Computed values

With HSE06 with spin-orbit coupling where it matters, over all directions, we obtain for La2CrO6 in C2/c a m_e* of 4.48 m0. Calculations on Ca3Co2Ge3O12 in Ia-3d with r2SCAN+U yield a magnetization M of 0.00 Bohr magnetons per atom. With the study of adsorption in HSE06+D4 (starting from r2SCAN's structures), we obtain for the (111) surface of NbCuGe in P4/nmm a hydrogen adsorption energy E_ads at the HSE06-D4 level of -0.77 eV, an adsorption energy E_ads of CO calculated using HSE06 with the D4 dispersion correction of -1.59 eV and a difference in adsorption energies (H minus CO) at the HSE06-D4 level of 0.81 eV. Calculations on Cu₃(AsO₄)₂ in No. 2 with r2SCAN meta-GGA yield a ρ_calc of 5.04 g/cm3 and a cohesive energy of the solid of 4.17 eV/atom. Experimentally, Cu3(AsO4)2 (monoclinic, P21/c) has a density of 5.16 g/cm³. Calculations on Li at an interstitial site (Liᵢ) in orthorhombic CaZrO₃ in No. 62 with r2SCAN, against HSE06's band edges yield a depth of the donor charge transition level from the CBM of 0.16 eV and a deepest defect level measured from the nearest band edge of 0.16 eV. Calculations on NaHf₃N₄ in No. 65 with r2SCAN meta-GGA yield a ρ_calc of 10.87 g/cm3, an E_hull (compound itself excluded from the hull) of 37 meV per atom, a cohesive energy of the solid of 6.61 eV/atom and a density of states at the Fermi level of 0.13 per eV per atom. With r2SCAN meta-GGA, we obtain for the (001) surface of ThCr2Si2-type SrCo2Si2 in I4/mmm a r2SCAN molecular adsorption energy of H₂ of -0.07 eV. With r2SCAN meta-GGA, we obtain for MgCu5 in F-43m a formation enthalpy of 0.00 eV/atom. With r2SCAN meta-GGA, we obtain for YSc₂Rh in No. 62 a largest local moment of 0.08 μ_B, a μ_0M_s of 0.07 T and a modulus of the electron spin polarization P(E_F) of 11 %. Calculations on CaAg (010) in No. 63 with RPBE yield a non-dissociative N₂ adsorption energy with the RPBE functional of -0.15 eV. Calculations on β-SnS in Cmcm with QSGW with the vertex yield a bandgap E_g (QSGW + vertex) of 0.78 eV and an E_g^dir (QSGW + vertex) of 1.18 eV. In experiments on SnS (Pnma), the band gap is 1.07 eV and the smallest direct gap is 1.23 eV (20 K, photoreflectance). With HSE06 hybrid DFT, we obtain for Hg₃ZnTe₄ in No. 121 a calculated lowest direct bandgap of 0.41 eV and a calculated band gap including spin-orbit coupling of 0.10 eV. With RPBE, we obtain for Ti₃Rh₂Cd₃ (001) in No. 123 a ΔE_CO* (RPBE) of -0.08 eV. With r2SCAN meta-GGA, we obtain for the (301) surface of Ta2Ir in P42/mnm a surface energy of 3.01 J m-2. Calculations on the (110) surface of zinc-blende AlP in F-43m with r2SCAN meta-GGA yield a surface energy of 1.04 J m-2. Calculations on YSc₂AsTe₃ (001) in No. 11 with RPBE yield a hydrogen adsorption energy calculated with the RPBE functional of 0.74 eV, a ΔE_OH* (RPBE) of -0.14 eV and an energy of adsorption of H minus that of OH using the Hammer–Hansen–Nørskov revised PBE (RPBE) functional of 0.88 eV. Calculations on Ti₄BN₂ in No. 63 with r2SCAN meta-GGA yield a modulus of rigidity (G) of 146 GPa and a modulus of elasticity in tension of 362 GPa. With r2SCAN+rVV10, we obtain for Al₂SbAs in No. 122 a m_e* of 0.35 m0. Calculations on the (110) surface of RuTe2 in Pa-3 with r2SCAN+rVV10 yield a surface energy of 1.43 J m-2. Calculations on Ta₂Be₃ (001) in No. 63 with r2SCAN meta-GGA yield a surface energy of 3.10 J m-2. With r2SCAN+rVV10, we obtain for the neutral Te vacancy (V_{Te}) in Li₂TeCl₆ in No. 150 a total magnetic moment change ΔM upon vacancy formation of 0.00 μ_B. Calculations on SrLuCuS₃ in No. 63 with r2SCAN meta-GGA yield a bulk elastic modulus of 63 GPa. Calculations on CuPd₅Te₈ (310) in No. 216 with r2SCAN meta-GGA yield a work function φ of 4.92 eV. Calculations on Ag₆Au₇ in No. 166 with r2SCAN+rVV10 yield a mean atomic volume of 18.2 A^3/atom.